First-principles data

compound	space group	theory	result	experiment
(10-11)-oriented hexagonal Ti2InN surface	P63/mmc	r2SCAN+rVV10	E_surf 1.97 J/m2	-
(110)-oriented B2 ZrPd surface	-	r2SCAN+rVV10	E_surf 1.70 J/m2	-
ClV⁺ center in 3C-SiC with a back Sn atom under (−2, −2, −2)% strain	-	r2SCAN energies of spin-polarised determinants	singlet–triplet gap (ES − ET) 0.11 eV	-
orthorhombic LiBaIn2I5	Cmc21	HSE	calculated direct band gap 2.62 eV	-
rhombohedral Ba2MgB6O12	R-3	r2SCAN+rVV10	calculated energy band gap 6.15 eV	optical gap = 6.97 eV (single crystal, UV transmission cut-off)
hexagonal KNb2S4	P-6m2	r²SCAN	V/N 22.7 Å³/atom	-
(101)-oriented tetragonal CaPt2Ge2 surface	P4/nmm	r2SCAN+rVV10	WF 3.34 eV	-
Ta-doped WS2 (10^18 cm⁻³) grown at 600 °C with an anion share of 0.1	-	VASP (PBEsol with hybrid band edges)	log10 of the free hole concentration p in cm⁻³ 16.84; μ − μ_sat -0.771 eV	-